DFT results

SrO2 (space group I4/mmm)
functional: r²SCAN+rVV10
theoretical direct band gap: 3.41 eV

TeI4 (space group I41/amd)
functional: HSE06+D3
theoretical band-gap energy: 2.2 eV

gadolinium orthoferrite (FeGdO₃)
functional: HSEsol
spin moment of gadolinium: 6.86 μ_B
spin moment of iron: 3.94 μ_B

Mg₂Si (space group Fm-3m, no. 225)
functional: PET-OMATPES (a learned potential that was trained on r²SCAN), at its own relaxed structure and not DFT's
ΔEf: -0.2 eV/atom
measured: formation enthalpy = -67 kJ/mol

PdCs₂Se₈ (space group I4₁/acd, no. 142)
functional: optB86b-vdW
theoretical band-gap energy: 1.1 eV

rock-salt CsF (space group Fm-3m, no. 225)
functional: HSE06+D3
elastic tensor component C33: 54.2 GPa
elastic tensor component C44: 7.1 GPa
elastic tensor component C66: 7.1 GPa
measured: C44 = 7.58 GPa (rocksalt)

LiNaHSiB₃O₈ (space group P2₁/c, no. 14)
functional: r²SCAN
lattice parameter along the a axis: 6.740 angstrom
lattice parameter b: 13.810 angstrom
lattice parameter c: 7.669 angstrom
unit-cell angle β: 124.19 deg

antifluorite Be₂C
functional: AM05
V/N: 7 Å3/atom
measured: volume = 6.77 Å³/atom (diffraction)